First-principles data

fcc elemental ruthenium by EAM (force field) -> volume 14.3 A^3/atom; vs experiment: Ru (P63/mmc): volume 13.57 Å³/atom (diffraction)
Ti3Ir2NiPb2Si (Amm2) by PBEsol -> density of electronic states g(E) within roughly 0.2 eV on either side of the Fermi level 0.837 states/eV per atom
δ-SnAu by OFR2 -> computed electronic band gap 0.00 eV; vs experiment: band gap 0 eV (B8_1, a metal, no gap)
TaPt6Sn (P4/mmm) by TM -> volume 15.8 A^3/atom
Cs2ZnCdAs2 (P-4m2, tetragonal) by HSE06 -> computed minimum direct energy gap 0.631 eV
SnZrBr6 (C2/m, monoclinic) by SCAN (remark: doubtful) -> electron band mass 1.06 m_0
WFe3Si2 (P4/mmm, tetragonal) by WC -> density of electronic states g(E) within roughly 0.2 eV on either side of the Fermi level 0.527 states/eV per atom
beta-dialuminium titanium pentaoxide by PBEsol -> unit-cell parameter a 3.604 Å, lattice constant b 9.360 Å, c 9.641 Å, mass density 3.713 g/cm³, average distance from each atom to its closest neighbor 1.853 Å; vs experiment: a = 3.593, b = 9.431, c = 9.637 Å (orthorhombic pseudobrookite type, powder, 300 K, Cmcm setting, time-of-flight neutron diffraction, on the paper's own axes), density 3.62 g/cm³ (orthorhombic)